rhombohedral CuHFCl in R3m by r2SCAN+D3(BJ)-ATM => theoretical bandgap energy 1.47 eV
CuPt-ordered InAlP2(11-20) in R3m, film 4.0 angstroms in thickness by PBE0@PBE => theoretical bandgap energy 3.43 eV; vs expt.: Al0.5In0.5P (alloy, F-43m): smallest direct gap = 2.69 eV (film, 5 K)
tetragonal MgPbO2 in P4mm, sheet, 4L by HSE06@PBE => theoretical bandgap energy 2.93 eV
ZnSnPAs in Cc, (010) surface, 4.1 Å film by HSE03 => theoretical bandgap energy 1.44 eV
trigonal InAlN2(11-20) in P3m1, film 5.0 angstroms in thickness by HSE06@PBE => theoretical bandgap energy 1.79 eV; vs expt.: Al0.5In0.5N (alloy, wurtzite, P63mc): optical gap = 2.56 eV (film, sputtered on sapphire, degenerate n-type 10^20-10^21 cm-3, Burstein-Moss shifted)
orthorhombic CdZnSSe in Pmm2 by HSE06@PBE => theoretical bandgap energy 1.75 eV; vs expt.: Cd0.5Zn0.5S0.5Se0.5 (wurtzite, P63mc): band gap = 2.43 eV (film, 300 K, optical transmission)
tetragonal GeSiO4(100) in P-421m, film 8.6 angstroms in thickness by r2SCAN => theoretical bandgap energy 3.67 eV
tetragonal Li2CuAgS2 in P-4m2 by HSE06 => theoretical bandgap energy 1.49 eV
trigonal Hg2SSe(11-20) in P3m1, film 4.3 angstroms in thickness by HSE06 => theoretical bandgap energy 2.31 eV
rocksalt magnesium oxide(110), film 4.5 angstroms in thickness by r2SCAN => theoretical bandgap energy 1.84 eV; vs expt.: bulk MgO (cubic, Fm-3m): band gap = 7.5 eV
orthorhombic GaAlSb2(010) in Pmc21, film 15.0 angstroms in thickness by r2SCAN => theoretical bandgap energy 0.85 eV
ScMnNi2P2 in Pmc21 by PBEsol => theoretical bandgap energy 0.00 eV
Na2Au in I4/mcm, (101) surface, 11.0 Å film by LDA => theoretical bandgap energy 0.00 eV
body-centered tetragonal zinc oxide(100), film 8.3 angstroms in thickness by WC => theoretical bandgap energy 1.39 eV; vs expt.: bulk ZnO (P63mc): band gap = 3.44 eV
magnesium metagermanate ilmenite(0001), film 4.6 angstroms in thickness by HSE06@PBE => theoretical bandgap energy 4.83 eV; vs expt.: bulk MgGeO3 (Pbca): optical gap = 5.68 eV (polycrystal, 295 K, diffuse reflectance)
monoclinic Mg3Zn3Al4N8 in C2 by HSE06@PBE => theoretical bandgap energy 3.19 eV
rhombohedral MgZnO2 in R-3m by HSE06@PBE => theoretical bandgap energy 4.46 eV; vs expt.: Mg0.5Zn0.5O (alloy): band gap = 4.5 eV (film)
orthorhombic tantalum pentoxide in Cmmm by HSE06@PBE => theoretical bandgap energy 4.01 eV; vs expt.: Ta2O5 (phase not stated): band gap = 4.2 eV (300 K)
GaS in R-3m, sheet, 2 layers by HSE06@PBE => theoretical bandgap energy 2.95 eV; vs expt.: GaS (3-layer polytype, R-3m): band gap = 2.55 eV (film, room-temperature photoluminescence)
cubic palladium(001) in Fm-3m, film 11.7 angstroms in thickness by revPBE => theoretical bandgap energy 0.00 eV; vs expt.: bulk Pd (Fm-3m): band gap = 0 eV (a metal, no gap)
tetragonal barium peroxide in I4/mmm by HSE06@PBE => theoretical bandgap energy 3.95 eV
monoclinic Ba2GeSe2TeS in Pm by HSE06@PBE => theoretical bandgap energy 2.03 eV
rhombohedral AlIn3SbAs3 in R3m by PBEsol (remark: doubtful: the gap is so narrow that the bands may be crossed or inverted) => theoretical bandgap energy 0.05 eV
In3Se2S in Cm, sheet, 1 layer by optB88-vdW => theoretical bandgap energy 1.60 eV
ScAlO3 in R-3 by LDA => theoretical bandgap energy 4.45 eV
TiO2-II in Pbcn by WC => theoretical bandgap energy 2.67 eV; vs expt.: TiO2 (Pbcn): band gap = 3.18 eV (powder, nanostructure, valence-loss EELS and UV-VIS diffuse reflectance)
orthorhombic NiSn(010) in Pnma, film 9.5 angstroms in thickness by r2SCAN+rVV10 => theoretical bandgap energy 0.00 eV
orthorhombic Pb2SSe(100) in Pmn21, film 8.6 angstroms in thickness by PBEsol => theoretical bandgap energy 0.98 eV; vs expt.: bulk PbS0.5Se0.5 (alloy, Fm-3m): band gap = 0.33 eV (300 K)
B1 scandium nitride(001), film 13.6 angstroms in thickness by optB88-vdW (remark: doubtful: so small a gap may close between the k-points) => theoretical bandgap energy 0.03 eV; vs expt.: bulk ScN (Fm-3m): band gap = 0.9 eV
indium nitride, (11-20) film, thickness of about 7 Å, with substitution of the outermost In by Ga by RPBE => theoretical bandgap energy 0.85 eV
InGa2Se2S in Cm by LDA => theoretical bandgap energy 0.57 eV
rhombohedral NaNCO(11-20) in R3m, film 6.9 angstroms in thickness by LAK => theoretical bandgap energy 5.05 eV